Calculated properties

RPBE run on MnSiO₃ clinopyroxene finished: stiffness matrix element C33 = 124 GPa, stiffness matrix element C44 = 34.2 GPa, stiffness matrix element C66 = 16.2 GPa
BEEF-vdW run on CsCl-type ScPd finished: enthalpy of formation = -0.88 eV per atom; vs experiment: formation enthalpy -179 kJ/mol
rev-vdW-DF2 run on SmScO3 (Pnma) finished: K0 = 171 GPa
optB88-vdW run on Ba (Im3̄m, no. 229) finished: atomic volume = 58.9 Å3/atom; vs experiment: volume 63.44 Å³/atom (300 K, diffraction)